AlTaO4 in C2/m by r²SCAN → volume 11.8 Å³ per atom [experiment: volume 11.73 Å³/atom (diffraction)]
Pt2Zn in P2/m by r²SCAN → volume 14.6 Å³ per atom
low-temperature orthorhombic La2CuO4 by r²SCAN+U+rVV10 → volume 13.5 Å³ per atom [experiment: volume 13.63 Å³/atom (diffraction)]
MgB2C2 in Pnma by r²SCAN → volume 7.3 Å³ per atom
NaAlSi2C3 in P42/mmc by r²SCAN → volume 11.8 Å³ per atom
NiNbO4 in P-1 by r²SCAN → volume 10.4 Å³ per atom
Zn2CoTa2O8 in C2/c by r²SCAN+U → volume 11.2 Å³ per atom
Ag7MgAl7RuF32 in P1 by r²SCAN → volume 12.3 Å³ per atom
HfMnHg4 in P4/nmm by r²SCAN → volume 22.1 Å³ per atom
Hf3SbN3 in C2/m by r²SCAN → volume 16.6 Å³ per atom
YZrGe2 in Pmn21 by r²SCAN+rVV10 → volume 20.5 Å³ per atom
Ba2LaIn4B4N4 in R3m by r²SCAN → volume 21.4 Å³ per atom